Task: estimate the r²SCAN+D3(BJ) result for Ge5 Si1 (I-4m2).
Answer: mean atomic volume 22 Å³ per atom

Task: estimate the CHGNet 0.3.0 (machine-learned potential) result for Bi1 O6 Sb1 Sr2 (R-3) (at 4 GPa).
Answer: mean atomic volume 15 Å³ per atom

Task: estimate the PET-OMAD-S (machine-learned potential) result for Cl6 La1 Li2 Na1 (R3).
Answer: mean atomic volume 23 Å³ per atom

Q: What does SevenNet-0 (machine-learned potential) give for NbVRh2Pt2Zn2 (C222)?
A: The mean atomic volume is 15 Å³ per atom.

Q: What does MS1 give for Cu1 In3 P2 Se2 (P-4m2)?
A: The mean atomic volume is 25 Å³ per atom.

Task: estimate the PET-OMAD-S (machine-learned potential) result for As1 Ca1 Mg1 P1 Sr1 (Cmc21).
Answer: mean atomic volume 25 Å³ per atom

Task: estimate the r²SCAN result for Nb2O5 (niobium(V) oxide) (Ama2) (remark: doubtful: the cells may differ in a second way, such as a distortion that only some of them made, so their differences needn't come from the stated change).
Answer: mean atomic volume 23 Å³ per atom
In experiments on Nb2O5 (C2/c), the volume is 11.91 Å³/atom (diffraction).

Task: estimate the PET-OMat-S+D3(BJ) (machine-learned potential) result for As2 Ga3 Sb1 (I-4m2).
Answer: mean atomic volume 25 Å³ per atom